Simulation summary

r2SCAN, Reuss's bound, as under hydrostatic pressure run on bertrandite (Be4Si2O9H2) finished: bulk modulus = 72 GPa; vs experimental value: bulk modulus 72 GPa (bertrandite, high-pressure X-ray diffraction)
revPBE+D3 run on monoclinic CrSrO4 finished: calculated least direct gap = 2.80 eV
HSEsol run on CdK3B5O10 (P21/c) (remark: it relaxed far from the starting structure) finished: calculated band gap = 5.48 eV
LDA run on Th2Cu3K3S7 (Cmcm) finished: formation energy = -1.39 eV/atom
revTPSS run on cubic elpasolite MnKCs2F6 finished: net magnetic moment = 0.40 μB/atom
LC-ωPBE run on CsTmCdTe3 (Cmcm), on the r2SCAN+rVV10 structure (remark: 4f levels left out) finished: calculated least direct gap = 6.62 eV; vs experimental value: band gap 2.01 eV (orthorhombic)
vdW-DF3-opt2 run on LiEuPSe4 (Ama2) (remark: in its own antiferromagnetic order) finished: net magnetic moment = 0.00 μB/atom
AFQMC run on cubic BAs (F-43m), on the r2SCAN structure (remark: in a supercell of 8 atoms, carried to the infinite crystal by the RPA) finished: volume = 13.6 Å³/atom; vs experimental value: volume 13.63 Å³/atom (diffraction)
revPBE+D3 run on full-Heusler SnHfNi2 finished: longitudinal speed of sound = 4.60 km/s, transverse speed of sound = 2.24 km/s, Debye temperature = 299 K; vs experimental value: Debye temperature 280 K (calorimetric, low-temperature specific heat)
r2SCAN0 run on zinc-blende CdTe (remark: without LO-TO splitting) finished: highest zone-center phonon frequency = 138 cm-1; vs experimental value: highest zone-centre phonon 141 cm⁻¹ (Raman scattering)
HSE06+D3 run on brownmillerite Fe2Ca2O5 finished: calculated least direct gap = 3.32 eV
HSE06+D3 run on Cr5TlSe8 (C2/m) (remark: D3 may have made this false) finished: volume = 21.0 Å³/atom; vs experimental value: volume 20.76 Å³/atom (diffraction)
PET-MAD (a learned potential that was trained on r2SCAN), at its own relaxed structure and not DFT's run on NbF5 (C2/m) finished: volume = 14.4 Å³/atom; vs experimental value: volume 14.72 Å³/atom (diffraction)
BLYP run on B2 AlIr finished: formation energy = -0.96 eV/atom; vs experimental value: formation enthalpy -185 kJ/mol, or -0.961 eV per atom (give or take 0.018, by direct synthesis calorimetry)
MS2 run on rock-salt AgCl (Fm-3m) finished: calculated band gap = 1.20 eV; vs experimental value: band gap 3.25 eV (0 K, indirect)
vdW-DF2 run on CrC6O6 (Pnma) finished: formation energy = -0.92 eV/atom
AM05 run on orthorhombic perovskite AlScO3 finished: isotropic shear modulus = 123 GPa, isotropic Young's modulus = 310 GPa, isotropic Poisson's ratio = 0.261, elastic constant C11 = 441 GPa, elastic constant C12 = 151 GPa, elastic constant C13 = 136 GPa; vs experimental value: shear modulus 140 GPa (perovskite, isotropic aggregate)
BLYP run on zircon-type VTbO4 finished: bulk modulus = 120 GPa; vs experimental value: bulk modulus 122 GPa (zircon, powder, 300 K, high-pressure synchrotron XRD)
r2SCANh run on antifluorite Li2O finished: volume = 7.9 Å³/atom; vs experimental value: volume 8.18 Å³/atom (diffraction)
AM05 run on vacancy-ordered double perovskite Cs2TeBr6 (Fm-3m) finished: volume = 39.4 Å³/atom; vs experimental value: volume 35.71 Å³/atom (diffraction)
B3LYP run on m-ZrLi2O3 finished: calculated band gap = 5.92 eV; vs experimental value: smallest direct gap 5.5 eV (powder, UV-vis diffuse reflectance)
r2SCAN+D4 run on Mo3K2O10 (C2/c) finished: formation energy = -2.22 eV/atom
revPBE run on Ni5Pr (P6/mmm) finished: volume = 14.6 Å³/atom; vs experimental value: volume 14.17 Å³/atom (diffraction)
rVV10 run on BaCrO4 (Pnma) finished: elastic constant C33 = 109 GPa, elastic constant C44 = 0.7 GPa, elastic constant C66 = 17.2 GPa
revPBE+D3 run on WLi2O4-I finished: formation energy = -2.20 eV/atom; vs experimental value: formation enthalpy -1603.7 kJ/mol, or -2.3745 eV/atom (hexagonal, 298 K)
PBEsol run on Tl2Hg3S4 (C2/c) finished: lattice constant a = 11.514 Å, lattice constant b = 6.683 Å, lattice constant c = 12.973 Å, cell angle β = 114.88 degrees
r2SCAN+D4 run on B20 AlPt finished: lattice constant a = 4.865 Å; vs experimental value: a = 4.863 Å (FeSi type, powder XRD with LaB6 standard)
r2SCAN+D3 run on Bi2Ge3O9 (P63/m) finished: volume = 14.8 Å³/atom; vs experimental value: volume 14.86 Å³/atom (diffraction)
r2SCAN run on VCu2RbS4 (Ama2) finished: lattice constant a = 7.404 Å, lattice constant b = 18.397 Å, lattice constant c = 5.391 Å; vs experimental value: a = 7.382, b = 18.187, c = 5.413 Å (293 K, diffraction, on the paper's own axes)
vdW-DF2 run on δ-NbN finished: elastic constant C33 = 540 GPa, elastic constant C44 = 56.6 GPa, elastic constant C66 = 56.6 GPa; vs experimental value: C44 117 GPa (295 K, neutron scattering)
rVV10 run on Al2Co3Si3O12 (Ia-3d) (remark: in its own antiferromagnetic order) finished: net magnetic moment = 0.00 μB/atom
r2SCAN+rVV10, corrected for spin-orbit coupling run on AuCdCsS2 (Cmme) finished: formation energy = -0.87 eV/atom